Computed values

Nb₇Ni₃O₂₀ (space group Cm, #8) by r²SCAN => cell volume per atom 11.3 Å³/atom
Zr₃Hf₆CsN₁₂ (space group P31m, #157) by PBEsol => cell volume per atom 15.7 Å³/atom
CdSe₃I₂ (space group P1̄, #2) by r²SCAN => cell volume per atom 36.7 Å³/atom
VF₅ (space group P4̄, #81) by r²SCAN+rVV10 => cell volume per atom 18.8 Å³/atom [observed: VF5 (Pnma): volume = 14.16 Å³/atom (diffraction)]
LaGe (space group Cmcm, #63) by r²SCAN => cell volume per atom 27.0 Å³/atom
InBiO₃ (space group R3̄, #148) by vdW-DF3-opt2 => cell volume per atom 14.6 Å³/atom [observed: InBiO3 (Pna21): volume = 13.99 Å³/atom (diffraction)]
TaN (space group Pm, #6) by r²SCAN => cell volume per atom 11.1 Å³/atom [observed: TaN (P6/mmm): volume = 11.31 Å³/atom (diffraction)]
La₃SbN (space group R3̄m, #166) by r²SCAN => cell volume per atom 26.3 Å³/atom